First-principles data

cristobalite-type BPO4 (space group I-4) by DFT (r2SCAN) -> calculated E_g^dir 8.48 eV
CsLi2AsS4 (space group I-42m) by hybrid DFT (HSE06) -> calculated E_g^dir 3.10 eV
Rb4Au2Te (space group I4/mmm) by hybrid DFT (HSE06) -> calculated E_g^dir 2.20 eV
Tl2Ba3O5Br2 (space group I4/mmm) by hybrid DFT (HSE06) -> calculated E_g^dir 1.69 eV, crystallographic density D_x 6.97 g/cm^3, decomposition energy (negative if stable) 23 meV/atom
Cs2Cr2Cl5F (space group Cc) by r2SCAN+U+rVV10 -> calculated E_g^dir 1.32 eV
BaSnH3 (space group C2/m) by hybrid DFT (HSE06) -> calculated E_g^dir 1.05 eV, crystallographic density D_x 4.37 g/cm^3
Na2CrMoS4 (space group P2/c) by hybrid DFT (HSE06) -> calculated E_g^dir 2.03 eV
Cs2AgScI6 (space group Fm-3m) by hybrid DFT (HSE06) -> calculated E_g^dir 3.11 eV
Cs2RbHgF5 (space group Ima2) by hybrid DFT (HSE06) -> calculated E_g^dir 3.67 eV
Hg3AsS4Br (space group P6_3mc) by DFT (r2SCAN) -> calculated E_g^dir 2.01 eV
Ag2BaSiTe4 (space group I222) by hybrid DFT (HSE06) -> calculated E_g^dir 0.37 eV
AgAlTe2 (space group P41212) by hybrid DFT (HSE06) -> calculated E_g^dir 2.05 eV [experiment: AgAlTe2 (I-42d): band gap 2.3 eV]
BaAl2Sb2O7 (space group R32) by r2SCANh -> calculated E_g^dir 4.72 eV, crystallographic density D_x 4.42 g/cm^3, decomposition energy (negative if stable) 4 meV/atom
RbNdS2 (space group R-3m) by DFT-PBE (remark: 4f levels left out) -> calculated E_g^dir 2.70 eV
MnSeS (space group F-43m) by r2SCAN+rVV10 -> calculated E_g^dir 0.37 eV
GdFeO3-type BiRhO3 by hybrid DFT (HSE06) -> calculated E_g^dir 1.98 eV
CsTlHfO3 (space group P4/nmm) by hybrid DFT (HSE06) -> calculated E_g^dir 3.71 eV, crystallographic density D_x 7.52 g/cm^3
GaMo4Se8 (space group Imm2) by DFT-PBE -> calculated E_g^dir 0.14 eV
Hf2Nb2O9 (space group R-3m) by DFT-PBE -> calculated E_g^dir 4.01 eV
Ba2AgBS4 (space group Amm2) by hybrid DFT (HSE06) -> calculated E_g^dir 2.86 eV
Ba2GeS4 (space group Pnma) by r2SCANh -> calculated E_g^dir 3.43 eV, crystallographic density D_x 4.10 g/cm^3, decomposition energy (negative if stable) 18 meV/atom [experiment: density 4.185 g/cm³ (orthorhombic, calculated from X-ray cell)]
BiB2O3F3 (space group P1) by hybrid DFT (HSE06) -> calculated E_g^dir 6.89 eV, crystallographic density D_x 5.30 g/cm^3, decomposition energy (negative if stable) 40 meV/atom
AuMoF8 (space group I-4m2) by r2SCAN+U -> calculated E_g^dir 1.13 eV
Na4Mn4P3N (space group Cmcm) by DFT (r2SCAN) -> calculated E_g^dir 0.87 eV
Cr2O3 (space group R-3c) by r2SCAN+U -> calculated E_g^dir 3.10 eV [experiment: Cr2O3 (corundum, R-3c): smallest direct gap 3.2 eV (film, 300 K, UV-Vis-IR absorption)]
Rb2InCrF6 (space group Fm-3m) by r2SCAN+U -> calculated E_g^dir 3.16 eV
KGeCl3 (space group P2_12_12_1) by hybrid DFT (HSE06) -> calculated E_g^dir 4.19 eV
KH4IF4 (space group Amm2) by hybrid DFT (HSE06) -> calculated E_g^dir 5.38 eV
YBi2O4I (space group P4/mmm) by hybrid DFT (HSE06) -> calculated E_g^dir 2.81 eV
Cs2SnAs2 (space group Ibam) by r2SCAN+rVV10 -> calculated E_g^dir 1.62 eV
Tl2AuInS4 (space group I4/mcm) by HSEsol -> calculated E_g^dir 1.31 eV, calculated SOC-corrected band gap 0.52 eV, crystallographic density D_x 7.13 g/cm^3, decomposition energy (negative if stable) 51 meV/atom
K2PbCuCl6 (space group P2_1/c) by hybrid DFT (HSE06) -> calculated E_g^dir 1.64 eV